[DFT (r2SCAN)] Ni2B (Fddd, No. 70): ΔHf = -0.26 eV per atom [observed: Ni2B (tetragonal, I4/mcm): formation enthalpy -63.8 kJ/mol (298 K)]
[AMSET without the carriers' screening of phonons (r2SCAN's bands fitted to HSE06's, with spin-orbit coupling)] AuS (P2_1/c, No. 14), temperature: 600, bands: hse06, carriers: holes, doping: 19: Seebeck coefficient calculated with AMSET at 600 K and a hole concentration of 10¹⁹ cm⁻³ = 457 μV/K
[DFT (r2SCAN)] Sr2Zr7O16 (R-3): shear elastic modulus = 92 GPa, elastic modulus (E) = 237 GPa
[HSEsol, of the electrons alone, at long wavelengths] MgZn2As2 (P-3m1, No. 164): double refraction = 0.001, refractive index n = 3.486
[DFT (r2SCAN)] BaSm2PdO5 (P4/mbm): cell volume per atom = 14.6 Å³ per atom [observed: volume 14.52 Å³/atom (diffraction)]
[hybrid DFT (HSE06)] Sr6BiS2ClF10 (I4mm, No. 107): theoretical Eg (direct) = 1.34 eV
[anisotropic Eliashberg theory in r2SCAN] La4S2Br3 (P-3m1, No. 164): r2SCAN superconducting critical temperature from the anisotropic Eliashberg equations with any spin–orbit coupling (SOC) correction applied = 1.2 K
[r2SCAN with the gap of HSE06, with independent particles] InGaN2 (Pna2_1, No. 33): 193 nm k value of the film = 1.15, optical constant n of the film at a wavelength of 193 nm = 2.50
[DFT (r2SCAN)] Fe3Ni (Fm-3m, No. 225), (331)-oriented surface: WF = 4.34 eV
[DFT (r2SCAN)] Bi6TeO12 (C2/m, No. 12): ΔHf = -1.20 eV per atom
[DFT (r2SCAN)] Rb4KBa (P4/mmm): net magnetic moment μ = 0.00 Bohr magnetons per atom
[HSE06, on the structure from r2SCAN] LiTiO(PO4) (Pnma): HSE06 electronic dielectric constant = 3.36